DFT results

Calculations on ordered Sn0.2Si0.3Ge0.5 (Imm2, #44) with PET-OMAD-S (machine-learned potential) yield a formation energy of 0.05 eV/atom.

Calculations on ordered Mg0.75Zn0.25O (Pm-3m, #221) with PBEsol yield a formation energy of -2.51 eV/atom.

With r²SCAN, we obtain for Al5Cu4Ag (Cm, #8) (remark: doubtful: it includes the strain energy of another functional's geometry) a formation energy of -0.17 eV/atom.

Calculations on heazlewoodite (Ni3S2) with PBEsol yield a formation energy of -0.47 eV/atom. Experimentally, Ni3S2 (R32) has a formation enthalpy of -216 kJ/mol (give or take 0.017, at 298 K, by oxide-melt solution calorimetry).

With PBEsol, we obtain for YLu2LaO6 (Pm, #6) a formation energy of -3.51 eV/atom.

With PBEsol, we obtain for VTiO4 (Cmmm, #65) a formation energy of -2.76 eV/atom.

Calculations on Al8P4SbAs3 (R3m) with PBE (remark: doubtful: it includes the strain energy of another functional's geometry) yield a formation energy of -0.50 eV/atom.

Calculations on ordered K2NaAlAs0.5P1.5 (Cm, #8) with PET-OMat-S (machine-learned potential) yield a formation energy of -0.57 eV/atom.

Calculations on rock-salt LiBr with PBEsol yield a formation energy of -1.68 eV/atom. Experimentally, it has a formation enthalpy of -350.2 kJ/mol, or -1.815 eV/atom (298 K).

With revTPSS, we obtain for an ultrathin sheet of SnCdS2 (R3m, #160) (1L nanosheet) (remark: doubtful: it includes the strain energy of another functional's geometry) a formation energy of -0.30 eV/atom.

Calculations on ordered In0.4Ga0.4Al0.2Sb (R3m, #160) with PET-MAD-S 1.6 (machine-learned potential) yield a formation energy of -0.22 eV/atom.

Calculations on As2Se3 (P21/c, #14) with PBE+D3(BJ) yield a formation energy of -0.09 eV/atom. Experiment gives it a formation enthalpy of -85.9 kJ/mol (at 298 K, by fluorine combustion calorimetry).

With PET-OMat-S (machine-learned potential), we obtain for GaInPt (F-43m, #216) a formation energy of -0.48 eV/atom.

Calculations on MoW2Ta2 (I4mm, #107) with PBEsol (remark: doubtful: it includes the strain energy of another functional's geometry) yield a formation energy of -0.12 eV/atom.

With PBEsol, we obtain for FeMnLi2O4 (Pmm2, #25) a formation energy of -1.75 eV/atom.

Calculations on AgGa4 (Ccce) with PET-OMat-S (machine-learned potential) yield a formation energy of 0.03 eV/atom.